r2SCAN meta-GGA gives HfTa3Si2 [Fmm2, #42] a volume of 17 Å³/atom.

Experiment gives ScPd (Pm-3m) a volume of 17.69 Å³/atom (diffraction). r2SCAN meta-GGA gives CsCl-type ScPd a volume of 18 Å³/atom.

r2SCAN+rVV10 gives Ba2NCl [R-3m, #166] a volume of 27 Å³/atom.

r2SCAN+U+rVV10 gives CrTi2O6 [P-31m] a volume of 10 Å³/atom.

r2SCAN+rVV10 gives Cu2GaAlTe4 [I-42m] a volume of 27 Å³/atom.

r2SCAN+rVV10 predicts that RhMo7Se16 [P1, #1] has a volume of 21 Å³/atom.

r2SCAN meta-GGA gives Pt8In [I4/mmm, #139] a volume of 16 Å³/atom.

r2SCAN+rVV10 predicts that Ga2Si2O7 [C2/c, #15] has a volume of 11 Å³/atom.

Measurements on HfGeS (P4/nmm) find a volume of 17.25 Å³/atom (diffraction). r2SCAN meta-GGA gives HfGeS [P4/nmm] a volume of 17 Å³/atom.

HSE06 hybrid DFT predicts that AlZr8Ge7O32 [I-4, #82] has a volume of 10 Å³/atom.

r2SCAN+rVV10 predicts that Pd5Se8 [F-43m, #216] has a volume of 22 Å³/atom.

r2SCAN meta-GGA gives Zr2Fe3Ge [P63/mmc, #194] a volume of 15 Å³/atom.

DFT (PBEsol) gives vanadium digermanide [P6222, #180] a volume of 14 Å³/atom.

r2SCAN meta-GGA gives MgZr2S4 [Cmmm, #65] a volume of 20 Å³/atom.

r2SCAN meta-GGA predicts that CsGeVS5 [P-1] has a volume of 27 Å³/atom.

r2SCAN meta-GGA gives Pr4Te3I [I4/mmm, #139] a volume of 33 Å³/atom.

r2SCAN meta-GGA gives Y2MgSe4 spinel a volume of 28 Å³/atom.

r2SCAN+rVV10 predicts that ZrCoSi [Pnma, #62] has a volume of 15 Å³/atom.

r2SCAN meta-GGA predicts that Y2CdS4 thiospinel has a volume of 25 Å³/atom.

r2SCAN meta-GGA gives Ga3O3N [Ima2, #46] a volume of 10 Å³/atom.

HSE06 hybrid DFT gives Ba3Fe3Ge2NbO14 [P321, #150] a volume of 15 Å³/atom.

r2SCAN meta-GGA gives HfNi12Ga3 [P4/mmm, #123] a volume of 11 Å³/atom.

r2SCAN meta-GGA predicts that NaPrSe2 [R-3m, #166] has a volume of 28 Å³/atom.

r2SCAN meta-GGA predicts that CuHg2AlS4 [I-4, #82] has a volume of 22 Å³/atom.